DFT results

As measured, Bi4O7 (P-1) has a volume of 15.47 Å³/atom (diffraction). At the r²SCAN+rVV10 level, Bi4O7 (P-1) shows a V/N of 15 Å³/atom.
At the Boltzmann equation in PET-OMat, on a structure that the potential relaxed and DFT didn't level, InMoO<sub>3</sub> (P-1, No. 2) (temperature: 300) shows a phonon ⟨Γ/ω⟩ at 300 K (MLIP, BTE) of 3.28 %, a relative coherence contribution to the lattice thermal conductivity at 300 K (BTE, machine-learned potential) of 14.46 %, a relative weight of the four-phonon channel in the scattering of phonons that carry heat, from MLIP-based Boltzmann transport at 300 K of 14.8 % and a κ-weighted median phonon MFP (MLIP, BTE, 300 K) of 20.3 nm.
At the r²SCAN+rVV10 level, Ti<sub>3</sub>PtN (R-3c, No. 167) shows a middle principal plasma frequency normalised by the highest of 1, a solar absorptance α<sub>s</sub> (flat surface) of 46 %, a daylight transmittance at a film thickness of 10 nm of 26 %, a quasi-static Q<sub>LSPR</sub> (−ε<sub>1</sub>/ε<sub>2</sub>) at 1550 nm of 0.00, an optical reflectance for 1550 nm light of 63 % and a ΔR between polarizations at 1550 nm of 5 points.
According to r²SCAN+rVV10, Y2SiTe (R-3m) has a V/N of 27 Å³/atom.
At the r2SCAN level, Ba<sub>10</sub>Bi<sub>4</sub>O<sub>3</sub> (I4/mmm, No. 139) shows a heat of formation of -1.7 eV per atom.
According to an independent-particle absorption spectrum (r²SCAN, shifted to HSE06's gap), Ba<sub>2</sub>O(SeO<sub>4</sub>) (C2/m, No. 12) (gap: HSE06, wavelength: 589, thickness: 500) has a calculated absorption onset relative to the band gap of 0.59 eV, a 589 nm refractive index of 1.77 and a birefringence at a wavelength of 589 nm of 0.039.
According to r²SCAN+rVV10, InSiS<sub>3</sub> (P-31m, No. 162) has a lattice thermal conductivity along the most conductive direction at 300 K (BTE, r2SCAN) of 6.88 W/m·K.
When Zn4V2O9 (P21) is measured, the volume is 12.17 Å³/atom (diffraction). According to r2SCAN, Zn<sub>4</sub>V<sub>2</sub>O<sub>9</sub> (P2<sub>1</sub>, No. 4) has a V/N of 12 Å³/atom.
According to r²SCAN+rVV10, NbSe<sub>3</sub> (P2<sub>1</sub>/m, No. 11) has a spin polarization of the current (negative for minority spin) of 0.00 %, a v<sub>F</sub> (rms) of 3.92 10⁵ m/s, a smallest unscreened plasma frequency for any polarisation direction of 0.48 eV, a ρ × λ of 64.4 10⁻¹⁶ Ω m², a ρλ figure of merit along the optimum axis of 24.5 10⁻¹⁶ Ω m² and a ρλ along the worst axis of 731.1 10⁻¹⁶ Ω m².
At the anisotropic Eliashberg theory in r²SCAN level, ScIn<sub>2</sub>Se<sub>4</sub> (R-3m, No. 166) shows a T<sub>c</sub> (anisotropic Eliashberg, r2SCAN, any SOC correction included) of 6.9 K.
At the r²SCAN+rVV10 level, AgCdGaTe<sub>3</sub> (I-42d, No. 122) shows a calculated E<sub>g</sub> of 0.8 eV.
According to HSE06, Ti<sub>3</sub>GeO<sub>8</sub> (I-42m, No. 121) has a V/N of 10 Å³/atom.
In the lab, SrY2O4 (Pnma) shows a thermal conductivity of 7.6 W/(m K) (polycrystal, 99% dense, 300 K, laser flash with DSC heat capacity). According to Boltzmann equation in the hybrid HSE06, CaFe2O4-type SrY<sub>2</sub>O<sub>4</sub> has a coherence fraction κ<sub>C</sub>/κ<sub>L</sub> at 300 K (HSE06, BTE) of 12.01 %, a HSE06 anisotropy ratio (max/min) of the lattice thermal conductivity at 300 K of 2.57, a phonon thermal conductivity κ<sub>ph</sub> at 300 K in the direction of poorest heat conduction, calculated with HSE06 of 2.60 W/m·K, a mode-averaged phonon linewidth normalized by frequency at 300 K with the HSE06 hybrid functional of 2.6 % and a direction-averaged lattice thermal conductivity κ<sub>lat</sub> at 300 K from the HSE06 phonon BTE of 4.02 W/m·K.
In experiments on CrVO4 (Cmcm), the ordered moment is 2.1 μB (CrVO4 type, for Cr, neutron diffraction). At the r²SCAN+U level, orthorhombic CrVO4 (Cmcm) shows a maximum local magnetic moment of 2.38 μ_B, a μ<sub>0M</sub> of 0.00 T and an energy change from FM to the most stable non-FM ordering of -8 meV per magnetic atom.
At the r2SCAN level, Y<sub>3</sub>CuO (Cmcm, No. 63) shows a theoretical density of 5.64 g/cm3, a formation energy with respect to competing phases of 40 meV atom⁻¹, a cohesive energy of the solid of 5.17 eV per atom and an electronic density of states at the Fermi level N(E<sub>F</sub>) of 0.68 per eV per atom.
According to r²SCAN, for the best-conducting or the mean polarisation, Zr<sub>6</sub>CoGa<sub>2</sub> (P-62m, No. 189) (remark: above a zero of ε1 at 3.21 eV that is too damped to count) has an energy of the lowest-lying plasmon mode for the most conducting or the mean polarization of 16.82 eV.
At the r²SCAN+rVV10 level, Hg<sub>3</sub>Te<sub>2</sub>Se (Imm2, No. 44) shows a V/N of 33 Å³/atom.
Measurements on Li4GeO4 (Cmcm) find a volume of 9.60 Å³/atom (diffraction). At the r2SCAN level, Li<sub>4</sub>GeO<sub>4</sub> (Cmcm, No. 63) shows a V/N of 10 Å³/atom.
At the r2SCAN level, Mg<sub>2</sub>Pd<sub>5</sub>Sn (Pbam, No. 55) shows a shear modulus of elasticity of 54 GPa and a modulus of elasticity of 143 GPa.
At the PBEsol level, HfBe<sub>2</sub> (10-11) (P6/mmm, No. 191) shows a surface formation energy of 2.1 J m-2.
At the r²SCAN's bands fitted to HSE06's (with spin-orbit coupling) level, Li<sub>2</sub>Sn<sub>2</sub>Se<sub>3</sub> (R-3m, No. 166) (temperature: 600, bands: hse06, carriers: electrons, doping: 19) shows a bandgap of the input band structure (HSE06 with SOC) of 0.68 eV.
At the r²SCAN+rVV10 level, Ta<sub>5</sub>W (C2/m, No. 12) shows a shear modulus of elasticity of 76 GPa and a modulus of elasticity of 204 GPa.
According to r2SCAN, the (10-12) surface of Nb2Mn3Al (P63/mmc) has a surface formation energy of 2.4 J m-2.
At the r2SCAN level, HfVMo (103) (Imma, No. 74) shows a surface formation energy of 2.6 J m-2.
At the HSEsol, of the electrons alone, at long wavelengths level, SnNbO4 (Cm) shows an optical anisotropy Δn of 0.036 and a refractive index n of 2.304.
At the HSEsol level, In<sub>4</sub>SnS<sub>8</sub> (R3m, No. 160) shows a V/N of 23 Å³/atom.
According to r2SCAN, Ca3TeO6 (R-3) has a lattice thermal conductivity along the most conductive direction at 300 K (BTE, r2SCAN) of 9.16 W/m·K.
According to r2SCAN, Dy2CO (C2/c) (remark: 4f levels left out) has a calculated E<sub>g</sub> of 0.0 eV.
At the anisotropic Eliashberg theory in r²SCAN level, Mg<sub>2</sub>Cd<sub>5</sub>In<sub>5</sub> (C2/m, No. 12) shows a Tc within anisotropic Migdal-Eliashberg theory at the r2SCAN level of 2.1 K.
At the r²SCAN+rVV10 level, Ta5Ge3B (P63/mcm) shows a shear modulus of elasticity of 128 GPa and a modulus of elasticity of 322 GPa.
At the G0W0@r²SCAN level, MgHf<sub>4</sub>N<sub>5</sub> (I4/m, No. 87) shows an inelastic lifetime τ of 2 eV electrons in the G0W0 approximation of 8.1 fs, a G0W0 electron inelastic mean free path at 2 eV of 6.1 nm, a G0W0 electron inelastic mean free path at 5 eV of 0.9 nm, a G0W0 quasiparticle lifetime of holes 2 eV below the Fermi level of 4.7 fs and a hole λ<sub>inel</sub> (2 eV, G₀W₀) of 3.82 nm.
At the r²SCAN+rVV10 level, SrRhP (Pnma, No. 62) shows a calculated E<sub>g</sub> of 0.0 eV.